Computed values

Compound, Symmetry, Case, Method, Volume [Å³ per atom], experiment
Ti2Ga, P63/mmc, at 7.5 GPa, PET-OMat-S (machine-learned potential), 15.3, Ti2Ga (P63/mmc) at ambient pressure: volume = 16.15 Å³/atom (diffraction)
L12 Fe3Pt, Pm-3m, -, GGA-PBE, 13.0, volume = 14.49 Å³/atom (diffraction)